DD-PBE0 gives the point defect Be_Ge in α-cristobalite germania (#92) (substitution level 1/8) (remark: doubtful) a calculated maximum gap around the Fermi energy of 2.922 eV. Experimentally, undoped GeO2 (rutile, P42/mnm) has a band gap of 4.68 eV (10 K, optical absorption).

PBEsol gives the point defect In_Sn in KSn₂I₅ (#69) (substitution level 1/8) (remark: doubtful: the cells may differ in a second way, such as a distortion that only some of them made, so their differences needn't come from the stated change) a calculated maximum gap around the Fermi energy of 1.071 eV and a calculated energy of the lowest unoccupied state relative to the highest occupied state of 0.000 eV.

HSE06 predicts that the point defect Zn_In (next to 1 Cl and 5 I) in ordered InCl₀.₂₅I₀.₇₅ (#65) (substitution level 1/16) (remark: doubtful: the cells may differ in a second way, such as a distortion that only some of them made, so their differences needn't come from the stated change) has a calculated maximum gap around the Fermi energy of 0.795 eV and a calculated energy of the lowest unoccupied state relative to the highest occupied state of 0.795 eV.

HSE06 predicts that ordered In₀.₅Al₀.₅As₀.₅Sb₀.₅ (#6) has a calculated maximum gap around the Fermi energy of 0.946 eV and a calculated energy of the lowest unoccupied state relative to the highest occupied state of 0.946 eV.